Calculated properties

(11-20) rhombohedral ZrSiC2 surface in R3m, 8.2 Å thin film
functional: DFT-PBEsol
E_vac − E_VBM: 3.74 eV

(001) tetragonal sodium thioarsenate surface in P-421c, 7.2 Å thin film
functional: rev-vdW-DF2
E_vac − E_VBM: 6.36 eV

(11-20) rhombohedral InAlO3 surface in R3m, 11.4 Å thin film
functional: DFT (LDA)
E_vac − E_VBM: 6.72 eV

(010) orthorhombic cesium triiodide surface in Pnma, 17.0 Å thin film
functional: DFT-PBEsol
E_vac − E_VBM: 5.62 eV

(11-20) rhombohedral MgZnO2 surface in R3m, 4.9 Å thin film
functional: DFT-PBE
E_vac − E_VBM: 5.54 eV

(11-20) trigonal Cd2SeTe surface in P3m1, 8.8 Å thin film
functional: DFT-PBEsol
E_vac − E_VBM: 5.56 eV

(11-20) rhombohedral PbCdSeTe surface in R3m, 4.4 Å thin film
functional: HSE06@PBE
E_vac − E_VBM: 5.67 eV

monoclinic TiSnS4 in P2/m, 2D form, layer count 1
functional: PBE+D3(BJ)
E_vac − E_VBM: 6.33 eV

wurtzite MgTe in P63mc, (10-10) surface, 4.0 Å film
functional: DFT-PBE
E_vac − E_VBM: 5.72 eV

Hf2ZrS6 in C2/m, sheet, 1 layer
functional: vdW-DF-C09
E_vac − E_VBM: 6.28 eV

(001) alpha-cristobalite silicon dioxide surface, 10.6 Å thin film
functional: DFT (LDA)
E_vac − E_VBM: 8.38 eV
lab value: SiO2 (amorphous): ionisation energy 9.4 eV

monoclinic Ge2Bi3SbTe8 in Pm, 2D form, layer count 1
functional: rev-vdW-DF2
E_vac − E_VBM: 5.27 eV

(010) monoclinic In4P2AsSb surface in Cm, 10.9 Å thin film
functional: DFT-r2SCAN
E_vac − E_VBM: 5.13 eV

GeSiO4 in Cmmm, (010) surface, 6.1 Å film
functional: HSE03
E_vac − E_VBM: 9.06 eV

Bi2OSe2, neutral Se monovacancy (4-fold site) in a sheet, 20-site supercell
functional: PW91
remark: doubtful
E_vac − E_VBM: 5.00 eV

WMoS2Se2 in Cm, sheet, 1 layer
functional: PBE+D3(BJ)
E_vac − E_VBM: 5.43 eV

LaZnSbO in P4/nmm, (100) surface, 6.3 Å film
functional: optB88-vdW
E_vac − E_VBM: 2.82 eV

LiAlO2 in P41212, (001) surface, 4.7 Å film
functional: PBEsol+D3
E_vac − E_VBM: 6.16 eV

AgInTe2 in I-42d, (110) surface, 9.1 Å film
functional: revTPSS
E_vac − E_VBM: 5.22 eV

rhombohedral germanium monoselenide, 2D form, 2 monolayers
functional: DFT-r2SCAN
remark: doubtful
E_vac − E_VBM: 4.66 eV
lab value: GeSe (orthorhombic layered, Pnma): ionisation energy 5.48 eV (XPS)

rhombohedral GeSb2S2Te2 in R3m, 2D form, 2 monolayers
functional: DFT-r2SCAN
E_vac − E_VBM: 5.00 eV

(110) chalcopyrite CuTlSe2 surface, 4.1 Å thin film
functional: HSEsol
E_vac − E_VBM: 5.43 eV

PbCdSSe in R3m, (11-20) surface, 10.4 Å film
functional: DFT-HSE06
E_vac − E_VBM: 5.59 eV

PbSeO3 in P21/m, sheet, 1 layer
functional: r2SCAN+rVV10
E_vac − E_VBM: 6.18 eV

(10-10) trigonal Hg3Zn2CdS3Se3 surface in P31m, 12.4 Å thin film
functional: r2SCAN+rVV10
E_vac − E_VBM: 5.94 eV

(100) monoclinic GaAlO3 surface, 17.7 Å thin film
functional: HSE06@PBE
E_vac − E_VBM: 8.20 eV

W2MoTe2S2Se2, sheet
functional: DFT-PBEsol
E_vac − E_VBM: 5.11 eV

(001) α-potassium tetrahydroborate surface in F-43m, 10.0 Å thin film
functional: DFT-HSE06
E_vac − E_VBM: 7.58 eV

(010) orthorhombic yttrium niobate surface in Imm2, 13.2 Å thin film
functional: DFT-PBE
E_vac − E_VBM: 6.61 eV

Bi3Sb3Se3TeS5, 2D form
functional: DFT-HSE06
remark: doubtful
E_vac − E_VBM: 5.89 eV

(11-20) rhombohedral GaAl3As3Bi surface in R3m, 8.3 Å thin film
functional: DFT-PBEsol
E_vac − E_VBM: 4.85 eV

InCl in Cmcm, (001) surface, 11.2 Å film
functional: DFT-r2SCAN
E_vac − E_VBM: 5.21 eV